DFT results

1. Al2O3 in Pbcn: SCAN theoretical max. energy gap near E_F 6.590 eV, theoretical E_LUMO − E_HOMO 6.590 eV [experiment: Al2O3 (phase not stated): band gap 8.7 eV]
2. MgCd2HgTe4 in I-42m: HSE06 theoretical max. energy gap near E_F 1.495 eV, theoretical E_LUMO − E_HOMO 1.495 eV
3. Rb2Sb2Al2O7 in P-3m1, N_{O} (5-fold site), on 1 of 14 sublattice sites: HSE06 theoretical max. energy gap near E_F 2.069 eV, theoretical E_LUMO − E_HOMO 2.069 eV, total magnetization of the cell 1 μB, largest local magnetic moment (spin contribution) 0.583 μB
4. In7GaSe6S2 in P3m1: r2SCAN+D3(BJ) theoretical max. energy gap near E_F 0.888 eV, theoretical E_LUMO − E_HOMO 0.888 eV
5. AsS in P212121, Se_{S} (site 1 of 2), on 1 of 16 sublattice sites: r2SCAN+D3(BJ) theoretical max. energy gap near E_F 1.891 eV, theoretical E_LUMO − E_HOMO 1.891 eV [experiment: undoped AsS (P21/c): band gap 2.4 eV (single crystal, photoconductivity threshold)]
6. FrLiMgTe2 in I-4m2: HSE06 theoretical max. energy gap near E_F 3.080 eV, theoretical E_LUMO − E_HOMO 3.080 eV
7. Sc4N2Se3 in C2/m, As_{N}, on 1 of 6 sublattice sites: HISS theoretical max. energy gap near E_F 1.979 eV, theoretical E_LUMO − E_HOMO 1.979 eV
8. Sn3PtS4Se4 in P1: rVV10 theoretical max. energy gap near E_F 0.378 eV, theoretical E_LUMO − E_HOMO 0.378 eV
9. In2GaP2As in I-4m2: WC theoretical max. energy gap near E_F 0.318 eV, theoretical E_LUMO − E_HOMO 0.318 eV
10. HfZr2SnSe8 in P-3m1: DSH theoretical max. energy gap near E_F 1.083 eV, theoretical E_LUMO − E_HOMO 1.083 eV
11. monoclinic wolframite ScNbO4, Y_{Sc}, on 1 of 4 sublattice sites: DD-RSH-CAM theoretical max. energy gap near E_F 6.283 eV, theoretical E_LUMO − E_HOMO 6.283 eV [experiment: undoped ScNbO4 (monoclinic wolframite-type, P2/c): band gap 4.8 eV (powder, UV-vis diffuse reflectance)]
12. Cs2CoSiO4 in Cmc21, substitutional vanadium on the Si site, on 1 of 4 sublattice sites: HSE06 theoretical max. energy gap near E_F 2.071 eV, theoretical E_LUMO − E_HOMO 2.071 eV, total magnetization of the cell 11 μB, largest local magnetic moment (spin contribution) 2.429 μB
13. Ga4AlAsSb4 in Imm2, neutral As_{Ga} (site 3 of 4), simulation box of 50 atoms: r2SCAN (remark: doubtful) theoretical max. energy gap near E_F 0.203 eV
14. Cd7ZnS2Se6 in Pm, Ag substituting for Cd (site 4 of 7), 1 in 14: HSE06 theoretical max. energy gap near E_F 1.373 eV, theoretical E_LUMO − E_HOMO 0.000 eV
15. LiAc2FeO6 in Fm-3m, neutral Li_{Fe}, simulation box of 40 atoms: HSE06 (remark: not the ground state; doubtful) theoretical max. energy gap near E_F 0.928 eV
16. ZnIn2GeO6 in C2/m: HSE06 theoretical max. energy gap near E_F 2.385 eV, theoretical E_LUMO − E_HOMO 2.385 eV
17. Pb3Cd4S5Se2 in P1: HSE06 theoretical max. energy gap near E_F 1.373 eV, theoretical E_LUMO − E_HOMO 1.373 eV
18. Zn2CdTe3 in Cmc21: HSE06 theoretical max. energy gap near E_F 1.980 eV, theoretical E_LUMO − E_HOMO 1.980 eV
19. AuAgC4N4 in P2/c: HSE06 theoretical max. energy gap near E_F 4.083 eV, theoretical E_LUMO − E_HOMO 4.083 eV
20. geikielite (MgTiO3) in R-3, Mo substituting for Ti, 1 in 8: r2SCAN theoretical max. energy gap near E_F 2.801 eV [experiment: undoped MgTiO3 (geikielite, R-3): band gap 3.7 eV]
21. Cd5S3Se2 in Immm, neutral Se vacancy, 30-atom cell: HSE06 theoretical max. energy gap near E_F 0.738 eV, theoretical E_LUMO − E_HOMO 0.000 eV
22. BiTeO4 in P1, Pb_{Bi} (site 3 of 3), on 1 of 8 sublattice sites: HSE06 (remark: doubtful: a hybrid seldom loses a moment, so this one has probably kept a false state from its start) theoretical max. energy gap near E_F 2.445 eV, theoretical E_LUMO − E_HOMO 0.000 eV, total magnetization of the cell 0.000 μB, largest local magnetic moment (spin contribution) 0.000 μB
23. chalcopyrite ZnSiP2 in I-42d, Ru substituting for Zn, 25% Ru: HSE06 theoretical max. energy gap near E_F 0.209 eV, theoretical E_LUMO − E_HOMO 0.000 eV [experiment: undoped ZnSiP2 (I-42d): band gap 2.08 eV (300 K, pseudodirect, reflectance spectra)]
24. In7Te10 in R32: HSE06 theoretical max. energy gap near E_F 1.683 eV, theoretical E_LUMO − E_HOMO 1.683 eV